First-principles data

crystal	space group	case	method	remark	result	expt.
GaGe2SbTe5	P3m1, No. 156	-	r2SCAN	-	density of states within about 0.2 eV of the Fermi energy 0.260 states/eV per atom	-
TiO2	Pnma	+1.5% biaxial strain in the (001) plane	PBE	-	electron effective mass m* 0.93 mₑ	unstrained TiO2 (anatase, I41/amd): electron mass 1 m_e (smallest effective mass, slightly oxygen-deficient)
Mn3CuAu2Sn2	Amm2, No. 38	under uniaxial strain of +2% in the [100] direction	PBE	-	density of states within about 0.2 eV of the Fermi energy 0.779 states/eV per atom; spin polarization ratio near the Fermi energy -45.20 %; maximum local spin moment 3.441 Bohr magnetons; strain energy per atom 1.544 meV/atom; uniaxial tensile stress (negative in compression) 1.341 GPa	-
Cs2SnICl5	I4mm, No. 107	biaxially strained by -1.5% in the (100) plane	HSE06@PBE	-	calculated direct band gap 2.589 eV	-
Mn7FeNi8	Fmmm, No. 69	under uniaxial strain of -1% in the [100] direction	PBE	-	d_max from Ni to its first coordination shell 3.117 Å; mean lateral strain ε_lat 0.410 %	-
YScInN3	I4mm, No. 107	-	PBEsol	without LO-TO splitting	ω_max(Γ) 577 cm^-1	-
CoSi	F-43m, No. 216	-	r2SCAN	doubtful: it includes the strain energy of another functional's geometry	ΔE relative to P213 994.5 meV/atom	-
NaCuCl2	P4/mmm, No. 123	-	PET-OMat-S (machine-learned potential)	-	arithmetic mean of the Voigt and Reuss shear moduli 14.19 GPa; polycrystalline Young's modulus (Hill) 37.82 GPa; elastic tensor component C11 54.57 GPa; elastic tensor component C12 28.38 GPa; elastic tensor component C13 27.82 GPa; elastic tensor component C33 61.03 GPa	-
ZnS	P6_3/mmc, No. 194	-	PBEsol	-	ΔE relative to P3m1 289.1 meV/atom	-
Ti11Cr2In3	Pmm2, No. 25	-	PBE	-	lattice parameter along the a axis 4.699 Å; length of lattice vector b 6.064 Å; c 9.796 Å	-
HfSSe	-	sheet	PBE	-	CBM depth below vacuum 5.01 eV	-
TbN	Fm-3m	+1.6% uniaxial strain along [111]	PBE	-	average volume per atom 14.9 A^3/atom	unstrained TbN (Fm-3m): volume 15.01 Å³/atom (diffraction)
MgZn2O3	Cmc21	Cmc21 order with 33% unlike pairs	PBE+D3(BJ)	doubtful: it includes the strain energy of another functional's geometry	ΔH_f -1.80 eV per atom	-
Cu2InAlO4	P-3m1	+3.6% uniaxial strain along [1-100]	LDA	without LO-TO splitting	ω_max(Γ) 773 cm^-1	-
PbCdSeTe	R3m	-1.5% uniaxial strain along [11-20]	r2SCAN	-	calculated energy band gap 0.30 eV	-
alpha-TiNBr	Pmmn	-4.5% uniaxial strain along [001]	vdW-DF-C09	without LO-TO splitting	ω_max(Γ) 647 cm^-1	-